Simulation summary

With PBE, we obtain for PbSrTi$_{2}$O$_{6}$ (P4/mmm) (remark: doubtful) an electron effective mass m* of 0.64 m_0. With PBE, we obtain for Co$_{2}$Ni$_{3}$Si$_{10}$ (I4/mmm) a V/N of 13.0 A^3/atom. With revPBE, we obtain for MgZnO2 (P3m1) (-1.5% uniaxial strain along [1-100]) a calculated E$_{gap}$ of 1.80 eV. When Mg0.5Zn0.5O (alloy) is measured, the band gap is 4.5 eV (film). With LDA, we obtain for InAlB$_{2}$N$_{4}$ (P3m1) a V/N of 9.0 A^3/atom. With LDA, we obtain for ZrTi$_{2}$SnTe$_{8}$ (C2/m) (-1.5% uniaxial strain along [010]) an electronic density of states near the Fermi level (within about 0.4 eV) of 0.515 states/eV per atom. Calculations on Hf2CSi (Imm2) with LDA (remark: doubtful: it includes the strain energy of another functional's geometry) yield an E$_{f}$ of -0.36 eV atom⁻¹. With LDA, we obtain for MnFePt$_{6}$ (P4/mmm) a net magnetization of 1.06 μB per atom. Calculations on a 2D sheet of ordered Sb$_{2}$Se$_{1.5}$Te$_{1.5}$ with LDA (remark: doubtful: the gap is so narrow that the bands may be inverted) yield a directional harmonic mean hole mass ⟨1/m$_{h}$*⟩⁻¹ of 0.451 m_0. Calculations on CsCl-type caesium bromide (Pm-3m) with LDA (remark: without LO-TO splitting) yield an ω$_{max}$(Γ) of 87 cm-1. Measurements on it find a highest zone-centre phonon of 76.39 cm⁻¹ (measured phonon dispersion). Calculations on Sc$_{2}$InN$_{3}$ (C2/m) (+1.5% uniaxial strain along [001], other dimensions held) with PET-OMat-S (machine-learned potential) yield a strain energy of 2.804 meV/atom and a uniaxial normal stress (compression negative) of 4.911 GPa. With PBE, we obtain for ordered Ge$_{0.5}$Si$_{0.5}$O$_{2}$ (Cc) (-0.8% biaxial strain in the (001) plane) a strain energy of 0.590 meV/atom and an average in-plane stress (σ$_{xx}$ + σ$_{yy}$)/2 (tensile > 0) of -0.553 GPa. With PBEsol, we obtain for B31 nickel monosilicide (at 10 GPa) a lattice constant a of 5.025 angstrom, a lattice constant b of 3.330 angstrom, a length of lattice vector c of 5.371 angstrom, a ρ of 6.413 g/cc, an average distance from each atom to its closest neighbor of 2.240 angstrom and a minimum distance from Si to its nearest neighbors of 2.240 angstrom. In experiments on NiSi (B31 (MnP type), Pnma) at ambient pressure, the density is 5.86 g/cm³. In experiments on NiSi (Pnma), a = 5.182, b = 3.334, c = 5.619 Å (powder X-ray diffraction, on the paper's own axes). With r2SCAN, we obtain for BaMg$_{2}$P$_{2}$ (P-3m1) (+2.25% biaxial strain in the (0001) plane) a calculated smallest valence-to-conduction band gap at the same k-point of 2.213 eV. Calculations on SnGe$_{2}$ (P-3m1) with PBE yield a V/N of 28.0 A^3/atom. With PBEsol, we obtain for Fe$_{6}$MnPt (P4/mmm) a net magnetization of 2.03 μB per atom. Calculations on Ag$_{2}$Hg (P6/mmm) with PBE (remark: doubtful) yield a Fermi-surface average of v$_{F}$ of 10.94 10⁵ m/s.